First-principles data

## ZrNbMo2Cr4C4 [I4mm]
r²SCAN results
D(E) averaged from about 0.4 eV below to about 0.4 eV above EF: 0.605 states/eV per atom

## MnOs6Ga [P-6m2, no. 187]
HSE06 results
E_f: 0.48 eV atom⁻¹

## GaAlNSb [P3m1]
PBEsol+D3 results
D(E) averaged from about 0.2 eV below to about 0.2 eV above EF: 0.322 states/eV per atom
average band velocity magnitude at EF: 5.153 10⁵ m/s

## Er6In2N [Fm-3m, no. 225], on the lattice of La6In2N
v2-sregTM results
net spin moment: 1.71 μ_B/atom

## C6H3F5O3Se [P-1, no. 2], at 1 GPa
PBEsol+D3 results
atomic volume: 10.2 Å³/atom

## NbMoTe4 [P-3m1, no. 164], -1% biaxial strain in the (0001) plane
HSE06 results
theoretical energy gap: 0.00 eV

## PbPr2Sc2O7 [I4/mmm, no. 139]
MACE-MPA-0 (machine-learned potential) results
B0: 145 GPa

## K2NiF4-type Ca2GeO4, +1.5% biaxial strain in the (100) plane, other dimensions held
CHGNet 0.3.0 (machine-learned potential) results
strain energy Es: 5.252 meV per atom
average in-plane normal stress (+ tensile, − compressive): 4.492 GPa

## MgPb4Se5 [R-3m]
r²SCAN results
harmonic average of the effective mass of holes over crystal directions: 0.163 m0

## WRh3 [P63/mmc, no. 194]
mBEEF results
atomic volume: 13.7 Å³/atom
experiment: volume 14.00 Å³/atom (diffraction)

## LaZrPd6 [P4/mmm, no. 123], +1.5% uniaxial strain along [100], other dimensions held
WC results
D(E) averaged from about 0.2 eV below to about 0.2 eV above EF: 0.190 states/eV per atom

## BaZn2Si [Cmcm, no. 63]
PET-OMat-S (machine-learned potential) results
remark: without LO-TO splitting
ω_max(Γ): 245 cm⁻¹

## D022 NbAl3 [I4/mmm], +2.25% shear strain between [100] and [001]
HISS results
D(E) averaged from about 0.2 eV below to about 0.2 eV above EF: 0.113 states/eV per atom
strain energy Es: 3.049 meV per atom
σ_shear: 2.785 GPa

## Rb2CdSi [Cmcm, no. 63]
SevenNet-l3i5 (machine-learned potential) results
E_f: -0.01 eV atom⁻¹

## TiNbSe2Te2 [P3m1]
BEEF-vdW results
E_f: -0.74 eV atom⁻¹

## Bi2InGaC2O2 [P3m1], on the lattice of Y2InGaC2O2
HSE06 results
theoretical Eg^dir: 1.790 eV